tetragonal MgLa2MnC [P4/mmm, no. 123], nitrogen-on-carbon substitution, site fraction 1/6
functional: PBEsol
substitution energy: -2.3 eV

tetragonal AuCl (gold monochloride) [I4_1/amd, no. 141], iodine-on-chlorine substitution, doped with 25% iodine
functional: vdW-DF3-opt2
theoretical widest gap near the Fermi level: 2.155 eV
theoretical gap between filled and empty levels: 2.155 eV

orthorhombic TaV2Ge6 [C222, no. 21], hafnium-on-vanadium substitution, site fraction 1/8
functional: vdW-DF3-opt2
density of states within about 0.4 eV of the Fermi level: 0.442 states/eV per atom

monoclinic ordered ZnS0.5Se0.5 [Pm, no. 6], neutral sulfur vacancy (site 2 of 3), 24-atom supercell, elemental reference states
functional: r²SCAN
formation energy: 4.1 eV

tetragonal BaVNiAs2 [I-4m2, no. 119]
functional: r²SCAN
transverse speed of sound in a polycrystal: 2.392 km/s
elastic Debye temperature: 286.4 K

monoclinic W5Mo7 [P2/m, no. 10], neutral tungsten vacancy (site 3 of 4), supercell of 24 atoms
functional: r²SCAN
mean outward shift of the defect site's first shell of neighbours: -0.017 Å
largest shift of a host atom: 0.029 Å

trigonal ZrTi2N3 [P-3m1, no. 164], neutral zirconium vacancy, supercell of 48 atoms
functional: r²SCAN
mean outward shift of the defect site's first shell of neighbours: 0.058 Å
largest shift of a host atom: 0.095 Å

tetragonal Sc2IrAl(110) surface [P4/mmm, no. 123], 9.3 Å thick film
functional: HSE06
remark: doubtful: the k-mesh, or the interpolation on it, may be too coarse
density of states within about 0.2 eV of the Fermi level: 0.450 states/eV per atom

orthorhombic Zn3S2Te(010) surface [Imm2, no. 44], 11.9 Å thick film
functional: r²SCAN+SOC
electron affinity: 3.5 eV

A15 Mo3Pt [Pm-3n]
functional: r²SCAN
density of states within about 0.4 eV of the Fermi level: 0.926 states/eV per atom

cubic CaRh2 [Fd-3m, no. 227]
functional: vdW-DF
density of states within about 0.4 eV of the Fermi level: 1.075 states/eV per atom

Heusler MgNi2In(110) surface [Fm-3m, no. 225], 8.6 Å thick film
functional: MGGAC
work function: 4.4 eV

rhombohedral ordered Hf0.25Zr0.25Ti0.5N [R-3m, no. 166], neutral nitrogen vacancy (next to 3 Ti and 3 Zr), 32-atom supercell, elemental reference states
functional: SevenNet-0 (machine-learned potential)
formation energy: 2.9 eV

orthorhombic ordered LaPdSi0.5Ge1.5 [Amm2, no. 38]
functional: PET-OMat-S (machine-learned potential)
volume: 21 Å³ per atom

hexagonal Sr2NiCu(10-10) surface [P6_3/mmc, no. 194], 10.8 Å thick film
functional: PBEsol
density of states within about 0.2 eV of the Fermi level: 0.618 states/eV per atom

monoclinic CoAu2CuSn4 [P2/m, no. 10], cadmium-on-copper substitution, site fraction 1/4
functional: optB88-vdW
remark: doubtful: it includes the strain energy of another functional's geometry
substitution energy: 0.8 eV

Ag2CO3 [P21/m]
functional: r²SCAN
volume: 13 Å³ per atom
experiment: volume = 12.57 Å³/atom (diffraction)

orthorhombic ordered PbSe0.25Te0.75 [Cmmm, no. 65]
functional: r²SCAN
theoretical widest gap near the Fermi level: 0.763 eV
theoretical gap between filled and empty levels: 0.763 eV

SrAg2Zn2 [P4/nmm]
functional: PBEsol
volume: 21 Å³ per atom

TaCo2In [Fm-3m], (110) surface, 4.3 Å film
functional: PBEsol
density of states within about 0.2 eV of the Fermi level: 1.160 states/eV per atom
largest spin moment on one atom: 0.000 μB
spin polarisation near the Fermi level: 2.41 %

orthorhombic Ta3W2N5 [Amm2, no. 38], neutral tantalum vacancy (site 3 of 3), 50-atom supercell, elemental reference states
functional: r²SCAN+SOC
remark: doubtful: it includes the strain energy of another functional's geometry
formation energy: 0.8 eV

tetragonal Mo8Ru(110) surface [I4/mmm, no. 139], 19.8 Å thick film
functional: WC
remark: doubtful: it includes the strain energy of another functional's geometry
surface energy: 3.1 J/m²

orthorhombic Ni8Sn2Sb(001) surface [Immm, no. 71], 5.5 Å thick film
functional: N12
remark: doubtful: it includes the strain energy of another functional's geometry
surface energy: 1.9 J/m²

rhombohedral ordered Sn0.5GeSi1.5N4 [R-3m, no. 166], arsenic-on-nitrogen substitution (next to 1 Ge and 3 Si), site fraction 1/16
functional: HSE06
substitution energy: 4.4 eV